{"formula": "Ho6Se4Zn", "sg": "No. 63", "xc": "r2SCAN+rVV10", "remark": "4f levels left out", "theoretical energy gap [eV]": 0.00}
{"formula": "samarium scandium oxide", "sg": "No. 62", "xc": "HSE", "remark": "4f levels left out", "theoretical energy gap [eV]": 6.26, "lab value": "SmScO3 (Pnma): band gap 5.55 eV (film, ellipsometry)"}
{"formula": "DyMn6Sn6", "sg": "P6/mmm", "xc": "r²SCAN", "remark": "4f levels left out", "theoretical energy gap [eV]": 0.00}
{"formula": "GaO3Sc", "sg": "No. 185", "xc": "r²SCAN", "theoretical energy gap [eV]": 3.93}
{"formula": "Ca2CeO4", "sg": "No. 55", "xc": "TASK", "theoretical energy gap [eV]": 2.68}
{"formula": "GeS4Zn2", "sg": "No. 82", "xc": "HSEsol", "theoretical energy gap [eV]": 3.11}
{"formula": "Al3Y5", "sg": "No. 193", "xc": "r²SCAN", "theoretical energy gap [eV]": 0.00}
{"formula": "Cl2GeSc2", "sg": "No. 166", "xc": "HSE", "theoretical energy gap [eV]": 0.21}